DFT results

formula, space group, system, theory, remark, electron work function [eV], observed
(11-20)-oriented ScAuSi surface, "P-6m2, no. 187", 6.3 Å film, r2SCAN meta-GGA, -, 4.41, -
(100)-oriented HfZrTa2Si2 surface, "I4mm, no. 107", 3.8 Å film, HSE06 hybrid DFT, -, 3.88, -
(110)-oriented Mn2FePtNi2 surface, "P4mm, no. 99", 7.7 Å film, r2SCAN meta-GGA, -, 4.57, -
In2SSeTe, -, sheet, DFT-LDA, doubtful, 5.28, -
(110)-oriented Zr2ZnIn surface, "P4/mmm, no. 123", 4.3 Å film, HSE06 hybrid DFT, -, 3.70, -
tantalum(IV) selenide (TaSe2), "R-3m, no. 166", "2D slab, 4 layers", HSE06+D3(BJ), -, 4.75, "TaSe2 (P63/mmc): work function 5.5 eV (film, 4 layers, in-situ ultraviolet photoemission)"
BaSrIn, F-43m, "(110) surface, 14.4 Å film", r2SCAN meta-GGA, -, 2.71, -
NiBi2, Pa-3, "(001) surface, 9.7 Å film", rev-vdW-DF2, -, 4.14, -
(010)-oriented Fe6PdNi5 surface, "Cmmm, no. 65", 15.9 Å film, HSE06 hybrid DFT, -, 4.33, -
Ti3MoC4, C2/m, "(010) surface, 7.6 Å film", BEEF-vdW, -, 4.16, -
(110)-oriented Co2Ni3 surface, "I4/mmm, no. 139", 5.2 Å film, WC, -, 4.56, -
Ta3TiC2Sn2, P3m1, "(11-20) surface, 4.8 Å film", HSE06 hybrid DFT, -, 4.03, -
(100)-oriented PdAg2 surface, "Pnma, no. 62", 11.5 Å film, r2SCAN meta-GGA, -, 4.42, -
(010)-oriented SrRuSi2 surface, "P2_1/m, no. 11", 8.1 Å film, r2SCAN meta-GGA, -, 3.32, -
(110)-oriented Ta2NbRu3 surface, "P4/mmm, no. 123", 4.3 Å film, GGA-PBEsol, -, 4.47, -
(100)-oriented Ti2Pt2Pd surface, "P4/mbm, no. 127", 14.6 Å film, HSE06 hybrid DFT, -, 4.34, -
(11-20)-oriented Ta2MoN3 surface, "P-6m2, no. 187", 8.7 Å film, HISS, -, 4.71, -
ZrTiAs2, P63mc, "(11-20) surface, 3.7 Å film", GGA-PBEsol, -, 4.52, -
Nb2CP, P63/mmc, "(11-20) surface, 4.9 Å film", r2SCAN meta-GGA, -, 4.26, -
Cr2Te2BrI, -, "Pb on the Cr site (next to 2 Br and 4 Te) in a sheet, 1 in 12", r2SCAN meta-GGA, doubtful, 5.78, -
Sr2RhZn, R3m, "(11-20) surface, 8.6 Å film", HSE06 hybrid DFT, -, 2.64, -
MoVC2, -, "(10-10) film, about 10 Å thick, with Ge for the outermost C", r2SCAN meta-GGA, -, 5.16, -
(101)-oriented Hf3Zn2 surface, "P4/mmm, no. 123", 9.5 Å film, WC, -, 3.49, -
Cr2ZrS4, C2/m, "(001) surface, 16.2 Å film", BEEF-vdW, -, 4.68, -
Zr4TaS10, "C2/m, no. 12", "2D slab, 1 layer", HSE06+D3(BJ), -, 5.28, -
(100)-oriented BaAu2BiSb surface, "P4/nmm, no. 129", 4.9 Å film, SOGGA, -, 3.31, -
(100)-oriented YRhAu2 surface, "I-4m2, no. 119", 8.3 Å film, DFT-LDA, -, 3.86, -
Hf4Se, -, "(100)-oriented slab, about 8 Å thick", N12, -, 3.00, -
(100)-oriented Zr2Rh2Ag surface, "P4/mbm, no. 127", 3.7 Å film, GGA-PBEsol, -, 4.00, -
AuAl, P63/mcm, "(0001) surface, 4.8 Å film", HSEsol, doubtful, 4.61, -
vanadium digermanide (VGe2), "P6_222, no. 180", "(11-20) facet, 6.3 Å film", HSE06 hybrid DFT, -, 4.09, -
SrSc4Zn5, -, "(110)-oriented slab, about 7 Å thick (on the ordered crystal's own axes), with Ba for the outermost Sr", GGA-PBEsol, -, 3.38, -